Simulation summary

Calculations on Ca₂AuP (space group R3m) with r2SCAN yield an arithmetic mean of the Voigt and Reuss shear moduli of 19.27 GPa, a polycrystalline Young's modulus (Hill) of 49.88 GPa, a C11 of 73.05 GPa, a C12 of 29.79 GPa and a C13 of 24.59 GPa.

With PET-MAD-S 1.6+D3(BJ) (machine-learned potential), we obtain for BNH2 (space group P43212) (at 2 GPa) (remark: without LO-TO splitting) an ω_max(Γ) of 3571 1/cm. In the lab, BNH2 (P43212) at ambient pressure shows a highest zone-centre phonon of 3442 cm⁻¹ (105 K, ATR infrared spectroscopy).